GGA-PBEsol gives tetragonal potassium ferrite in I-42d a largest single-site spin moment (m_max) of 3.237 Bohr magnetons. Measurements on KFeO2 (Pbca) find an ordered moment of 3.91 μB (for Fe).

HSE predicts that a trigonal LaIrSbO6(11-20) slab in P312 (5.3 Å film) has a largest single-site spin moment (m_max) of 0.430 Bohr magnetons.

HSE predicts that a Cl_O center (next to 1 W) in tetragonal Ba2WMoO8 in I-4 (1 in 16) (remark: doubtful: differences from other cells or methods may come from unequal k-meshes, smearings or other settings) has a largest single-site spin moment (m_max) of 0.401 Bohr magnetons.

HSE gives Ba3RuO5 in Immm a largest single-site spin moment (m_max) of 0.270 Bohr magnetons.

r²SCAN predicts that hexagonal HoH3O3 has a largest single-site spin moment (m_max) of 3.891 Bohr magnetons.

GGA-PBEsol gives a V_Ba^0 center (6-fold site) in 6H-Ba3SrTa2O9 (30-atom cell) a largest single-site spin moment (m_max) of 0.259 Bohr magnetons.

HSE predicts that YCu2O4 in C2/c has a largest single-site spin moment (m_max) of 0.644 Bohr magnetons.

HSE gives AgNiO2 in C2/c a largest single-site spin moment (m_max) of 0.952 Bohr magnetons. Experiment gives AgNiO2 (2H delafossite, charge-ordered tripled cell, P6322) an ordered moment of 1.552 μB (for Ni, 4 K, neutron powder diffraction).

r²SCAN gives rhombohedral RbCrC2O6 in R-3 a largest single-site spin moment (m_max) of 2.591 Bohr magnetons.

rVV10 predicts that a sheet of NpSeO5 in P21/m (1 layer) has a largest single-site spin moment (m_max) of 0.775 Bohr magnetons.

r²SCAN predicts that orthorhombic CrMoAg6S8 in Amm2 has a largest single-site spin moment (m_max) of 2.006 Bohr magnetons.

r²SCAN predicts that a trigonal SrVZnF6(11-20) slab in P312 (10.8 Å film) has a largest single-site spin moment (m_max) of 2.424 Bohr magnetons.

r²SCAN+rVV10 predicts that the (10-10) surface of MnAl5 in P-62m (4.0 Å film) has a largest single-site spin moment (m_max) of 3.511 Bohr magnetons.

WC predicts that a tetragonal CrBO4(100) slab in I-4 (4.6 Å film) has a largest single-site spin moment (m_max) of 0.951 Bohr magnetons.

MS0 predicts that the (001) surface of Ba2VO4 in I4/mmm (19.9 Å film) has a largest single-site spin moment (m_max) of 0.982 Bohr magnetons.

GGA-PBEsol gives O substituting for F (site 1 of 2) in Rb3SbF6 in R3 (1 in 24) (remark: doubtful: differences from other cells or methods may come from unequal k-meshes, smearings or other settings) a largest single-site spin moment (m_max) of 0.192 Bohr magnetons.

HSE predicts that Cs4CrSeS3 in Cm has a largest single-site spin moment (m_max) of 2.264 Bohr magnetons and a mixing enthalpy with respect to I-42m Cs4CrSe4 and I-42m Cs4CrS4 of 0.389 meV/atom.

r²SCAN predicts that a monoclinic Mn3ReO6(010) slab in P2_1/c (5.2 Å film) (remark: not the ground state; doubtful: the result may have an error that comes from the set-up or the analysis) has a largest single-site spin moment (m_max) of 4.104 Bohr magnetons.

r²SCAN gives rhombohedral BaOsF6 in R-3m a largest single-site spin moment (m_max) of 1.210 Bohr magnetons.

SCAN predicts that alpha-bismuth ferrite has a largest single-site spin moment (m_max) of 3.965 Bohr magnetons. In experiments on it, the ordered moment is 3.9 μB (for Fe, give or take 0.2, including the spin that spreads onto neighbouring oxygen, at 5 K, by inelastic neutron scattering, on a single crystal).

WC gives rhombohedral NiSnF6 in R-3 a largest single-site spin moment (m_max) of 1.687 Bohr magnetons.

HSE12s gives monoclinic Hf3TiBr10I2 in Cm a largest single-site spin moment (m_max) of 1.587 Bohr magnetons.

AM05 gives orthorhombic MgVO3 in Cmcm a largest single-site spin moment (m_max) of 0.695 Bohr magnetons.

HSE12s gives rhombohedral Zr2VSe6 in R-3 a largest single-site spin moment (m_max) of 1.873 Bohr magnetons.